HSE06 predicts that tetragonal V-Mo compound VMo (space group #129) (4/4 superlattice) has a volume of 14.2 Å³/atom.

Experimentally, unstrained HgMoO4 (C2/c) has a volume of 13.58 Å³/atom (diffraction). PBEsol predicts that monoclinic mercury molybdenum oxide HgMoO4 (space group #15) (under biaxial strain of +1.2% in the (100) plane) has a volume of 13.8 Å³/atom.

r2SCAN gives monoclinic lithium aluminum rhodium oxide Li2AlRhO4 (space group #10) a volume of 8.7 Å³/atom.

mBEEF predicts that tetragonal Mg-Ta-Pt compound Mg2TaPt3 (space group #123) has a volume of 15.2 Å³/atom.

Experimentally, Ni3Sn (Fm-3m) has a volume of 13.37 Å³/atom (diffraction). PBEsol gives tetragonal Ni-Sn compound Ni3Sn (space group #139) a volume of 12.4 Å³/atom.

HSE06 predicts that Sc2RuAl (space group P4/mmm) (at 1.5 GPa) has a volume of 17.6 Å³/atom.

PET-OMAD-S (machine-learned potential) gives rhombohedral Hg4S3Te (space group #160) a volume of 27.4 Å³/atom.

When NbSi2 (P6222) is measured, the volume is 14.60 Å³/atom (diffraction). CHGNet 0.3.0 (machine-learned potential) predicts that orthorhombic niobium silicide NbSi2 (space group #63) has a volume of 15.2 Å³/atom.